DFT results

| crystal | space group | case | lab value | theory | calculated band gap [eV] |
|---|---|---|---|---|---|
| AgLiO4W | I-4 | fixed NaLiWO4 cell | - | WC | 2.59 |
| Cl6Cs2NaSc double perovskite | - | -2% equibiaxial strain in (001) | - | DFT-HSE06 | 5.53 |
| O3SnSr | R-3 | - | O3SnSr (perovskite, Pnma): optical gap = 4.06 eV | DFT-HSE06 | 4.54 |
| AsRhS | Pmn21 | fixed CoAsS cell | unstrained AsRhS (phase not stated): band gap = 1.2 eV | DFT-HSE06 | 0.99 |
| GeTiV | I4/mmm | - | - | AM05 | 0.00 |
| HfO6Pb2Zr | P4mm | - | - | HSEsol | 3.13 |
| RbSeO2F | P21/m | +1.6% biaxial strain in the (001) plane | - | HSE03 | 4.95 |
| Fe5Ru4Si3 | Imm2 | - | - | HISS | 0.00 |
| CrRh2Te4 | C2/m | - | - | PBEsol+DMFT | 0.00 |
| ordered SrZn1.5Cd2.5 | P-4m2 | - | - | WC | 0.00 |
| UO3 | P212121 | +3.6% shear strain between [100] and [010] | unstrained UO3 (Pm-3m): band gap = 2.17 eV (experimental value quoted from Idriss) | SOGGA11-X | 6.15 |
| Bi4LaO9Sc | Cm | - | - | DFT-r2SCAN | 2.38 |